According to SevenNet-0 (machine-learned potential), Zn2CdAl2Se6 (space group P1, no. 1) has a V/N of 25.9 Å³ per atom.

According to r2SCAN, ilmenite-type MgGeO3 (space group R-3) (-0.5% uniaxial strain along [0001]) has an E_strained − E_unstrained of 0.282 meV atom⁻¹ and a stress along the uniaxial loading direction (positive for tension) of -1.465 GPa.

According to r2SCAN, AgTlGeF6 (space group P312) (remark: without LO-TO splitting) has a highest-frequency Γ mode without LO–TO splitting of 599 cm-1.

Experiment gives AgInTe2 (I-42d) a volume of 33.02 Å³/atom (diffraction). According to r2SCAN, AgInTe2 (space group I-42d) has a V/N of 34.1 Å³ per atom.